WTiMoS6 (space group P3m1, no. 156) | LDA (remark: doubtful: it includes the strain energy of another functional's geometry) | energy of formation: -1.23 eV/atom
NaAgGa2S4 (space group I-42m) | HSE06 | calculated band gap: 2.42 eV
SrPtMnGe2 (space group I-4m2, no. 119) | LDA (remark: doubtful) | magnetocrystalline anisotropy (positive for an easy axis): -0.082 meV/atom | magnetocrystalline anisotropy per volume (positive for an easy axis): -0.727 MJ/m³ | orbital moment of the most magnetic element: -0.017 μB
YSc2Au3 (space group P4/mmm, no. 123) | WC | calculated band gap: 0.00 eV
SrMgSn2Se4 (space group Cmmm, no. 65) | r2SCAN | volume: 26.4 Å³/atom
elemental silicon (space group C2/m, no. 12) | PBEsol | volume: 20.8 Å³/atom; vs experiment: Si (Fd-3m): volume 20.02 Å³/atom (298 K, diffraction)
MnAgCuAl (space group F-43m, no. 216), -2% (001) biaxial strain | PBEsol | density: 7.485 g/cm³ | mean distance to the nearest neighbour: 2.635 Å | shortest distance from Ag to its first shell of neighbours: 2.635 Å | longest distance from Ag to its first shell of neighbours: 2.635 Å | strain normal to the (001) plane: 3.927 %
sulfur(VI) oxide (space group R-3c, no. 167) | PBEsol | volume: 7.8 Å³/atom; vs experiment: SO3 (Pna21): volume 14.49 Å³/atom (diffraction)
Ba2AgSbO6 (space group I4/m, no. 87) | HLE17 | hole mass (harmonic mean over directions): 2.538 m_e
Ba2CdSb2 (space group Cmc21, no. 36) | HSE12s | calculated smallest direct gap: 1.021 eV
MgY2Ag (space group Amm2, no. 38) | r2SCAN | energy of formation: -0.13 eV/atom
MgSnO2 (space group I4mm, no. 107) | DD-RSH-CAM | calculated band gap: 3.73 eV
SnReMoS6 (space group P3m1) | HSE06 | calculated band gap: 0.00 eV
AuIF6 (space group Fm-3m, no. 225) | PBEsol | energy of formation: -1.25 eV/atom
CdMnGe (space group P4/nmm) | PBEsol | net moment: 0.00 μB/atom
RuRhCo2Al4 (space group I4/mmm, no. 139) | HSE06 | energy of formation: -0.81 eV/atom
Y3FeMg5 (space group P-62m) | HSE06 (remark: not the ground state) | volume: 25.4 Å³/atom
CrCo7 (space group P4/mmm, no. 123), +1.5% (001) biaxial strain | r2SCAN | density of states within about 0.2 eV of the Fermi level: 0.838 states/eV per atom | spin polarisation near the Fermi level: 5.99 % | largest spin moment on one atom: 2.660 μB
TiMnIrRu (space group P-43m, no. 215) | PBEsol | bulk modulus: 233 GPa
MgNbCu2 (space group Fm-3m, no. 225) | PET-OMat-S (machine-learned potential) | volume: 15.1 Å³/atom
CoPdSi2 (space group Pmc21) | PBEsol (remark: without LO-TO splitting) | top optical phonon: 438 cm-1
ScAgIn2 (space group P4/mmm, no. 123), P4/mmm ordering, 67% unlike pairs | r2SCAN | density of states within about 0.4 eV of the Fermi level: 0.515 states/eV per atom
SiSSe (space group P21/c), +2% uniaxial strain along [001] | r²SCAN+D3(BJ) | volume: 25.2 Å³/atom
CaAg2S2 (space group P-3m1, no. 164), at a pressure of 10 GPa | HSE06 | calculated band gap: 2.08 eV